Computed values

DFT-r2SCAN run on Mn2Ga2C (#194) finished: ρ_calc = 6.89 g/cm³, energy above the convex hull of competing phases = 83 meV/atom, cohesive energy per atom = 4.06 eV atom⁻¹, electronic DOS g(EF) = 0.37 per eV per atom
DFT-r2SCAN run on MgHfAl (#59) finished: ΔHf = -0.17 eV atom⁻¹
DFT-r2SCAN run on NiAl3Ge3 (#129) finished: volume per atom = 17.1 Å3/atom
r2SCAN+U run on CoGaNbO6 (P312) finished: volume per atom = 9.9 Å3/atom
DFT-r2SCAN run on Mn4Ni3PdCu8 (#123) finished: bulk elastic modulus = 152 GPa
r2SCAN+rVV10 run on CaHg2As2 (#164) finished: ΔHf = -0.47 eV atom⁻¹
PBEsol+DMFT at 600 K with a fixed double counting run on Co3In7 (#229), double counting: fixed, bands: pbesol, kelvin: 600 finished: minimum of the magnetic-ion character at the VBM and at the CBM (DMFT, 0 if gapless or if the gap is set by a wide band) = 0.00 %
DFT-PBEsol run on CoCuBe (#123) (remark: the magnetic order is undecided) finished: largest atomic magnetic moment = 0.37 μ_B, μ0M = 0.15 T, spin polarization ratio at the Fermi energy (absolute value) = 50 %, energetic preference for ferromagnetism over the lowest-lying alternative ordering = 0.0 meV per magnetic atom
DFT-r2SCAN run on Hf3TiN5 (#11) finished: net magnetic moment μ = 0.00 μ_B/atom
DFT-r2SCAN run on NaSb2Si2O6N (R32) finished: ρ_calc = 3.96 g/cm³, energy above the convex hull of competing phases = 142 meV/atom, cohesive energy per atom = 5.04 eV atom⁻¹
DFT-r2SCAN run on KFeO2 (R3) finished: largest atomic magnetic moment = 3.55 μ_B, μ0M = 0.00 T, energetic preference for ferromagnetism over the lowest-lying alternative ordering = -366 meV per magnetic atom [lab value: KFeO2 (Pbca): ordered moment = 3.91 μB (for Fe, neutron powder diffraction)]
DFT-r2SCAN run on MnCoB (#51), (201) facet finished: vacuum work function = 4.14 eV